Simulation summary

Ta2GeTe in Imm2 (+1.5% biaxial strain in the (010) plane) was studied in DFT-PBEsol, where its longest Ge–neighbour distance in the first coordination sphere equals 2.653 Å and its lattice strain Δd/d_0 of the (010) planes equals -1.481 %.

Within DFT (r2SCAN), Ba₃Au₂ in R-3 (pressure: 3 GPa) is found to have a N(E) within ~0.4 eV of E_F of 0.819 states/eV per atom.

Al₃SbP₂As₂ in Fmm2 was studied in DFT-PBE, where its V/N equals 24 Å³ per atom.

GeSi₅ in Imm2 (pressure: 2 GPa) was studied in Tersoff (force field), where its V/N equals 20 Å³ per atom.

Within DFT-PBEsol, GaAlPAs in Pmm2 (+1% isotropic strain within the (001) plane) is found to have a longest P–neighbour distance in the first coordination sphere of 2.390 Å and a lattice strain Δd/d_0 of the (001) planes of -0.977 %.

BaSe₃ in P-42₁m (+2.25% isotropic strain within the (001) plane) was studied in DFT (r2SCAN), where its V/N equals 30 Å³ per atom. In the lab, unstrained BaSe3 (P-421m) shows a volume of 28.15 Å³/atom (diffraction).

TiMoSe4 in Pmma (at 1 GPa) was studied in DFT (LDA), where its N(E) within ~0.4 eV of E_F equals 0.616 states/eV per atom.

Within PBE0@PBE, ordered GaTe₀.₅Se₀.₅ in R3m (+2.25% strain along the [1-100] axis, no transverse cell relaxation) (remark: doubtful: the step to a band edge, which was taken from another method's bands, may not hold here) is found to have a calculated min. direct gap of 0.940 eV. In the lab, GaTe0.5Se0.5 (alloy, monoclinic, C2/m) shows a band gap of 1.8 eV (nanostructure, photoluminescence).

TaFe in Cmmm was studied in DFT-PBE, where its total magnetic moment per atom equals 0.0 μB/atom.

BaAl₂ in Fd-3m was studied in DFT-PBEsol, where its N(E) within ~0.2 eV of E_F equals 0.526 states/eV per atom.

Within PET-MAD-S 1.6 (machine-learned potential), WAs in P63mc (remark: doubtful: the cell is unstable against strain in DFT) is found to have an elastic constant C11 of 148.6 GPa, an elastic constant C12 of 159.2 GPa, an elastic constant C13 of 42.40 GPa, an elastic constant C33 of 631.5 GPa and an elastic constant C44 of 30.90 GPa.

4H-ZnS (+2.4% isotropic strain within the (0001) plane) was studied in DFT-PBE, where its low-frequency dielectric constant equals 10. As measured, unstrained ZnS (F-43m) has a static permittivity of 8.9 (300 K, oscillator fit to infrared reflectivity).

CuSbCl₂I₂ in P3m1 (pressure: 2 GPa) was studied in PBE+D3(BJ), where its lattice parameter a equals 4.052 Å, its lattice constant c equals 11.01 Å, its ρ_calc equals 5.409 g/cm³, its ⟨d_NN⟩ equals 2.773 Å, its min. Cu–1NN distance equals 2.693 Å and its longest Cu–neighbour distance in the first coordination sphere equals 2.717 Å.

Within DFT-PBEsol, CdZn₃S₃Se in Pm (+1.5% isotropic strain within the (001) plane) is found to have a lowest optical phonon frequency at Γ (imaginary shown as negative) of 50.67 cm^-1, a relative permittivity ε_r (electronic contribution, averaged over directions) of 6.428 and a long-wavelength index of refraction (isotropic average) of 2.535.

A nanosheet of VMoTe₄ (in the unit cell of WMoTe₄) was studied in DFT-PBE (remark: doubtful), where its workfunction equals 4.8 eV.

Within DFT-PBEsol, ZnSnAs₂ in I-42d (in the unit cell of ZnGeAs₂) is found to have a Voigt–Reuss–Hill shear modulus of 33.07 GPa, a Young's modulus (Voigt–Reuss–Hill average) of 89.36 GPa, an elastic constant C11 of 128.1 GPa, an elastic constant C12 of 85.52 GPa and an elastic constant C13 of 86.91 GPa. When unstrained ZnSnAs2 (I-42d) is measured, the Young's modulus is 97.7 GPa.

Hg2SO4 in P2/c (-3% biaxial strain in the (001) plane) was studied in r2SCAN+D3(BJ), where its longest O–neighbour distance in the first coordination sphere equals 1.509 Å and its lattice strain Δd/d_0 of the (001) planes equals 4.062 %.

Within DFT-PBEsol, VRuSi in F-43m is found to have a V/N of 15 Å³ per atom.

Within DFT-PBE, a nanosheet of BiInS₃ is found to have a ⟨d_NN⟩ of 2.579 Å, a separation of the outermost nuclei along the surface normal of 6.834 Å, a lattice parameter a of 3.796 Å, a lattice parameter b of 14.70 Å and an average distance from the In site to its 3 nearest neighbors of 2.515 Å.

K₆SiTe in Pmmm was studied in DFT-PBEsol, where its V/N equals 54 Å³ per atom.

Within DFT (LDA), VNbO4 in Cm is found to have a total magnetic moment per atom of 0.3 μB/atom.

Within DFT (r2SCAN), Sn2GeSi in P-4m2 (-1% uniaxial strain along [110]) is found to have a lattice parameter a of 4.281 Å, a lattice constant c of 6.070 Å, a ρ_calc of 5.047 g/cm³, a ⟨d_NN⟩ of 2.617 Å, a min. Si–1NN distance of 2.609 Å and a longest Si–neighbour distance in the first coordination sphere of 2.609 Å.

Zn2SnGeO6 in R3 (+1.6% biaxial strain in the (0001) plane, other dimensions held) was studied in DFT-PBEsol, where its E_strain equals 7.668 meV atom⁻¹ and its average in-plane stress (tensile positive) equals 7.562 GPa.

Within SevenNet-l3i5+D3(BJ) (machine-learned potential), Cs₂HfCl₃I₃ in R3m (remark: without LO-TO splitting) is found to have a maximum zone-center phonon frequency (no LO-TO splitting) of 298 cm^-1.